First-principles data

DFT (r2SCAN) gives ThPt2As (Pnma) an average volume per atom of 21.2 Å³/atom.
DFT (r2SCAN) predicts that orthorhombic V3Ta7O20 (Cmmm) has an average volume per atom of 11.5 Å³/atom.
DFT (r2SCAN) predicts that orthorhombic NbTaSi (Fmmm) has an average volume per atom of 16.1 Å³/atom.
DFT (r2SCAN) predicts that triclinic MnGd16Si7O40 (P1) has an average volume per atom of 13.1 Å³/atom.
r²SCAN+U gives monoclinic Fe2Ba3O8 (C2/m) an average volume per atom of 15.6 Å³/atom.
DFT (r2SCAN) gives monoclinic ScYLa2O6 (P21/c) an average volume per atom of 14.3 Å³/atom.
r²SCAN+U gives monoclinic Ti7Cl16 (P21/c) an average volume per atom of 24.3 Å³/atom. In experiments on Ti7Cl16 (Pnnm), the volume is 21.57 Å³/atom (diffraction).
DFT (r2SCAN) gives orthorhombic HfY2S5 (Pnma) an average volume per atom of 20.3 Å³/atom. In the lab, it shows a volume of 19.96 Å³/atom (diffraction).